Computed values

According to PBE, Y2InN3 [P-3m1] has an average volume per atom of 14.1 Å^3/atom.
At the PBEsol level, Hf₂Zr₃Ti₃Si₈ [Pmm2, No. 25] shows an average volume per atom of 16.4 Å^3/atom.
At the PBE level, WMoO₆ [P4/mmm, No. 123] shows an average volume per atom of 14.0 Å^3/atom.
At the PET-OMat-S (machine-learned potential) level, LaTeCl [P4/nmm, No. 129] shows an average volume per atom of 28.8 Å^3/atom.
At the PET-OMAD-S (machine-learned potential) level, ZnZrH₆ [R-3m, No. 166] shows an average volume per atom of 6.6 Å^3/atom.
According to PBEsol, InGaAl₄N₆ [P3m1, No. 156] (+0.8% (11-20) biaxial strain) has an average volume per atom of 11.5 Å^3/atom.
At the PBE level, cubic SrZrO₃ shows an average volume per atom of 14.5 Å^3/atom. Experiment gives SrZrO3 (Pnma) a volume of 13.79 Å³/atom (diffraction).
At the LDA level, Sr₂TiRuO₆ [P4/mmm, No. 123] shows an average volume per atom of 11.5 Å^3/atom.
At the PBE level, InGaSbAs [R3m, No. 160] shows an average volume per atom of 30.3 Å^3/atom.
According to PET-OMat-S (machine-learned potential), Ge2BiSbTe5 [Cm] has an average volume per atom of 33.4 Å^3/atom.
According to PBEsol, cubic double perovskite Rb₂KBiF₆ has an average volume per atom of 21.3 Å^3/atom. In the lab, Rb2KBiF6 (Fm-3m) shows a volume of 20.56 Å³/atom (diffraction).
According to PBEsol, MgZn₂O₃ [P3m1, No. 156] (33% unlike-species pairs, P3m1 ordering) has an average volume per atom of 11.9 Å^3/atom.
According to PBE, B₆N₅Sb [Cm, No. 8] has an average volume per atom of 8.2 Å^3/atom.
At the PBEsol level, hcp Cu [P63/mmc] shows an average volume per atom of 11.4 Å^3/atom. Experimentally, Cu (Fm-3m) has a volume of 11.81 Å³/atom (diffraction).
At the r2SCAN level, BaHfSi₃O₉ [P-6c2, No. 188] (-0.8% (0001) biaxial strain) shows an average volume per atom of 14.0 Å^3/atom. Measurements on unstrained BaHfSi3O9 (P-6c2) find a volume of 14.20 Å³/atom (diffraction).
According to r2SCAN+rVV10, Ti₃Mo₃Co₇ [R3m, No. 160] has an average volume per atom of 12.4 Å^3/atom.
According to PET-MAD-S 1.6+D3(BJ) (machine-learned potential), BaScGeH [P-6m2, No. 187] has an average volume per atom of 22.5 Å^3/atom.
According to PBE, CdMn3Te4 [P-3m1] (remark: not the ground state) has an average volume per atom of 24.7 Å^3/atom.
According to r2SCAN, In₆AlAs₇ [Cm, No. 8] (under uniaxial strain of +0.8% in the [100] direction) has an average volume per atom of 27.7 Å^3/atom.
At the PET-OMat-S (machine-learned potential) level, cubic SrF₂ (-1% (110) biaxial strain) shows an average volume per atom of 16.6 Å^3/atom. As measured, unstrained SrF2 (Fm-3m) has a volume of 16.26 Å³/atom (diffraction).
At the PBEsol level, LaYNb₂O₈ [P2, No. 3] (-0.75% (100) biaxial strain) shows an average volume per atom of 12.6 Å^3/atom.
According to optB88-vdW, CdHgSn₂S₄ [P3m1, No. 156] has an average volume per atom of 27.7 Å^3/atom.
According to PBE, In₂GaAsSb₂ [Imm2, No. 44] (under uniaxial strain of +0.75% in the [010] direction) has an average volume per atom of 32.0 Å^3/atom.
At the PET-OMat-S (machine-learned potential) level, B33 ZrAl shows an average volume per atom of 19.7 Å^3/atom.